Simulation summary

We ran WC on hexagonal AlRuNb in P-6m2, No. 187 and found that its volume per atom is 15.4 A^3/atom. When trigonal ordered HgS0.125Se0.875 in P3m1, No. 156 (on the lattice of Cd8SSe7) is calculated with r2SCAN meta-GGA, the calculated E_g is 0.00 eV. When monoclinic ordered Zn0.5Hg0.5Se in Cm, No. 8 is calculated with HSE06 hybrid DFT, the calculated E_g is 0.88 eV. We ran optB88-vdW on tetragonal InPd6V in P4/mmm, No. 123 (remark: doubtful: it includes the strain energy of another functional's geometry) and found that its E_form is -0.35 eV/atom. When FeSi-type manganese monosilicide (+2.25% biaxial strain in the (001) plane) is calculated with r2SCAN meta-GGA, the softest optical mode frequency at q = 0 (negative if unstable) is 180.4 1/cm. When orthorhombic MgScTiCSn in Pmmm, No. 47 (+1.5% uniaxial strain along [010]) is calculated with HSE03, the calculated E_g is 0.00 eV. We ran HSE06 hybrid DFT on half-Heusler MgLiP and found that its calculated E_g^dir is 3.330 eV. When rhombohedral strontium carbonate in R3m, No. 160 (+2% uniaxial strain along [1-100]) is calculated with r2SCAN+D3(BJ)-ATM, the strain-induced change in total energy is 1.960 meV per atom and the uniaxial stress σ (positive in tension) is 2.481 GPa. When MgHg3S2Se2 in R3m is calculated with MACE-MPA-0 (machine-learned potential) (remark: without LO-TO splitting), the highest optical phonon frequency at Γ is 277 1/cm. When triclinic Ba2TeSe2S in P1, No. 1 is calculated with r2SCAN meta-GGA (remark: doubtful: the k-mesh, or the interpolation on it, may be too coarse), the average electron effective mass is 0.05 m0. We ran HSE06 hybrid DFT on orthorhombic Pd2Ta in Cmcm, No. 63 (remark: doubtful) and found that its S-wave velocity of the polycrystalline material is 2.237 km s⁻¹ and its Debye characteristic temperature from elastic data is 299.5 K. When trigonal Au3Ca2 in P-3m1, No. 164 (on the lattice of Ca2Cu3) is calculated with WC, the D(E) averaged from about 0.2 eV below to about 0.2 eV above E_F is 0.374 states/eV per atom. We ran r2SCAN+SOC on orthorhombic MoTi in Imma, No. 74 and found that its D(E) averaged from about 0.2 eV below to about 0.2 eV above E_F is 1.171 states/eV per atom and its average electron speed at the Fermi level is 3.256 10⁵ m/s. We ran DFT-LDA on monoclinic BiSn2Ga2Zn2Sb5 in C2, No. 5 (remark: doubtful: it includes the strain energy of another functional's geometry) and found that its E_form is 0.01 eV/atom. When cubic ScNaCs2H6 in Fm-3m, No. 225 is calculated with DFT (PBEsol), the elastic stiffness constant C44 is 19.56 GPa, the VRH Poisson's ratio is 0.214, the polycrystalline longitudinal sound velocity is 3.547 km s⁻¹, the S-wave velocity of the polycrystalline material is 2.140 km s⁻¹ and the Debye characteristic temperature from elastic data is 271.5 K. We ran DFT (PBEsol) on hexagonal PdZrGe in P63mc, No. 186 and found that its D(E) averaged from about 0.2 eV below to about 0.2 eV above E_F is 0.291 states/eV per atom, its VRH shear modulus G is 67.10 GPa, its Young's modulus (Voigt–Reuss–Hill average) is 175.1 GPa, its elastic stiffness constant C11 is 257.1 GPa, its elastic stiffness constant C12 is 138.8 GPa and its elastic stiffness constant C13 is 94.24 GPa. We ran PET-OMat-S (machine-learned potential) on rhombohedral Al6GaP7 in R3m, No. 160 and found that its VRH shear modulus G is 47.68 GPa, its Young's modulus (Voigt–Reuss–Hill average) is 119.6 GPa, its elastic stiffness constant C11 is 153.0 GPa, its elastic stiffness constant C12 is 49.96 GPa, its elastic stiffness constant C13 is 40.13 GPa and its elastic stiffness constant C33 is 163.1 GPa. When orthorhombic ZnCaO2 in Pnma, No. 62 is calculated with PET-OMAD-S (machine-learned potential), the volume per atom is 11.7 A^3/atom. We ran DFT-LDA on wurtzite BP in P63mc (+1.6% uniaxial strain along [11-20], other dimensions held) and found that its strain-induced change in total energy is 3.603 meV per atom and its uniaxial stress σ (positive in tension) is 6.545 GPa. We ran vdW-DF3-opt1 on cubic Pd7Te in Fm-3m, No. 225 and found that its bulk elastic modulus is 177 GPa. We ran HSE06 hybrid DFT on cubic EuAgMgCa in F-43m, No. 216 (remark: not the ground state) and found that its total magnetic moment per atom is 1.97 μB per atom. We ran HSE06 hybrid DFT on Sc3RhIn3Si2 in P-62m (remark: doubtful) and found that its D(E) averaged from about 0.2 eV below to about 0.2 eV above E_F is 0.236 states/eV per atom. We ran r2SCAN meta-GGA on cubic Zn4MnZr in F-43m, No. 216 and found that its volume per atom is 15.1 A^3/atom. We ran HSE06 hybrid DFT on orthorhombic MoNbN in Pmn21, No. 31 and found that its D(E) averaged from about 0.2 eV below to about 0.2 eV above E_F is 0.518 states/eV per atom. Experiment gives RuS2 (Pa-3) a volume of 14.72 Å³/atom (diffraction). We ran HSE06 hybrid DFT on RuS2 in P42/mnm and found that its volume per atom is 16.9 A^3/atom. We ran SevenNet-0 (machine-learned potential) on tetragonal ZnRh2Si2 in P4/mbm, No. 127 (remark: without LO-TO splitting) and found that its highest optical phonon frequency at Γ is 373 1/cm. When LiCu3TiTe4 in P-43m (+3% biaxial strain in the (111) plane) is calculated with HSEsol+SOC, the calculated E_g^dir is 2.086 eV, the strain-induced change in total energy is 8.065 meV per atom and the mean biaxial stress (tension positive) is 1.745 GPa. When monoclinic SnSi4Ge in Cm, No. 8 is calculated with DFT (PBEsol), the D(E) averaged from about 0.4 eV below to about 0.4 eV above E_F is 0.144 states/eV per atom and the frequency of the highest optical mode at Γ in the computed cell is 461.0 1/cm. When SrLaPd6Au4 in Immm is calculated with r2SCAN meta-GGA, the avg. distance from La to its 18 NNs is 3.423 Å. We ran SevenNet-l3i5 (machine-learned potential) on cubic Ag3SO4F in P-43m, No. 215 (-3% uniaxial strain along [110], other dimensions held) and found that its softest optical mode frequency at q = 0 (negative if unstable) is 29.56 1/cm. When orthorhombic lanthanum scandate in Pnma, No. 62 (+2.4% uniaxial strain along [010]) is calculated with DFT (PBEsol) (remark: without LO-TO splitting), the highest optical phonon frequency at Γ is 655 1/cm. We ran r2SCAN meta-GGA on tetragonal CuNa2RbS2 in I4/mmm, No. 139 and found that its frequency of the highest optical mode at Γ in the computed cell is 431.3 1/cm.